Computed values

[r²SCAN+rVV10] Na2S3 (Cmc21): ΔEf = -0.88 eV atom⁻¹; vs observed: Na2S3 (phase not stated): formation enthalpy -0.8968 eV/atom (298 K)
[DFT-r2SCAN] Cd2HgS3 (Imm2, No. 44), Al on the Cd site, -0.75% biaxial strain in the (001) plane, 1/10 doping (remark: doubtful: it includes the strain energy of another functional's geometry): ΔE_sub = -0.49 eV
[DFT (LDA)] NbS2ScSe2 (P3m1, No. 156), Cl on the Se site (next to 3 Sc), doped with 12.5% chlorine: density of states within about 0.4 eV of the Fermi energy = 0.629 states/eV per atom
[DFT-PBEsol] LiGaS2 (lithium gallium sulfide) (Pmn21, No. 31): directionally averaged hole effective mass (harmonic mean) = 1.035 mₑ, modulus of rigidity (Hill average) = 17.50 GPa, modulus of elasticity (Hill average) = 46.16 GPa
[PBE+D3(BJ)] Mo4S3Se2Te3 (Cm), I substituting for Te (site 1 of 3), 8.33% I: lattice constant a = 26.47 angstrom, unit-cell edge length b = 3.311 angstrom, lattice parameter c = 5.671 angstrom, ⟨dNN⟩ (dopant site, 3-fold coordination) = 2.787 angstrom, ΔV_atom/V_atom = -0.232 %
[DFT (LDA)] BiSSbTe2 (R3m, No. 160) (remark: doubtful: the gap is so narrow that the bands may be inverted): electron effective mass = 0.17 mₑ
[LAK] H4Li2Pt (I4/mmm, No. 139), Ag on the Pt site, 1-in-4 replacement: ΔE_sub = 3.97 eV
[r²SCAN+rVV10] WMoTe4 (P-6m2), Sc substituting for Mo, 1 in 4 (remark: doubtful: the moment doesn't fit the electron count, so bands are partly filled on this k-mesh): total spin moment per cell = 2.881 Bohr magnetons, maximum site-projected spin moment = 0.762 Bohr magnetons
[DFT (LDA)] AsCdGeP (R3m, No. 160), Se on the As site, 1-in-7 replacement (remark: doubtful: it includes the strain energy of another functional's geometry): ΔE_sub = -0.91 eV
[SevenNet-l3i5 (machine-learned potential)] Sc3AlN4 (C2/m): incompressibility = 205 GPa
[PET-OMat-S (machine-learned potential)] C14 Be2Fe (P63/mmc), (10-10) surface, 10.8 Å film: E_surf = 2.93 J/m^2
[DFT-PBE] O6SnSr2Ti (P4/mmm, No. 123): V/N = 13.1 Å3/atom
[DFT-r2SCAN] Al3AsB2P4 (R3m, No. 160), neutral P vacancy (site 3 of 4), 40-atom cell, chemical potentials of the pure elements: formation energy E_f = 3.57 eV
[DFT-PBE] Ga4Sb3Bi (P-4m2), P substituting for Sb (site 2 of 2), 1 in 12: lattice constant a = 4.411 angstrom, lattice parameter c = 12.41 angstrom, ⟨dNN⟩ (dopant site, 4-fold coordination) = 2.474 angstrom, ΔV_atom/V_atom = -2.176 %
[DFT-r2SCAN] AgW2(001) surface (Fmmm, No. 69), 13.9-Å-thick slab: WF = 5.83 eV
[vdW-DF2] Heusler MnCo2Si (Fm-3m): density of states within about 0.2 eV of the Fermi energy = 0.286 states/eV per atom, mean Fermi speed = 5.438 10⁵ m/s, spin polarization ratio near the Fermi energy = 99.88 %, maximum site-projected spin moment = 2.998 Bohr magnetons; vs observed: ordered moment 3.6 μB (L21, for Mn)
[rev-vdW-DF2] GeN4Si2 (P21/m, No. 11), O on the N site (site 1 of 4), 1-in-16 replacement: theoretical largest energy gap near the Fermi level = 2.373 eV, theoretical highest occupied to lowest unoccupied eigenvalue gap = 0.000 eV
[DFT-r2SCAN] L10 iron palladium(110) surface, 9.4-Å-thick slab (remark: doubtful: it includes the strain energy of another functional's geometry): E_surf = 1.93 J/m^2
[PBE+D3(BJ)] BiSb5Te9 (Cm, No. 8), nanosheet, N = 2 layers: E_vac − E_VBM = 4.71 eV
[DFT-r2SCAN] CoFeNi2(110) surface (Pmm2, No. 25), 8.1-Å-thick slab: WF = 4.96 eV
[DFT (LDA)] Ga3SeTe2 (C2/m, No. 12): ΔEf = -0.40 eV atom⁻¹
[DFT-PBEsol] AlGa2O6Sc (R3, No. 146): V/N = 9.9 Å3/atom
[DFT-PBEsol] GaSb (gallium antimonide), Si on the Sb site, 1-in-16 replacement: lattice constant a = 6.076 angstrom, ⟨dNN⟩ (dopant site, 4-fold coordination) = 2.427 angstrom, ΔV_atom/V_atom = -1.716 %
[DFT-r2SCAN] GaSe (gallium(II) selenide) (P63/mmc, No. 194), (11-20) surface plane, 9.6-Å-thick slab: WF = 5.23 eV; vs observed: GaSe (P-6m2): work function 5.2 eV (ultraviolet photoemission in ultrahigh vacuum)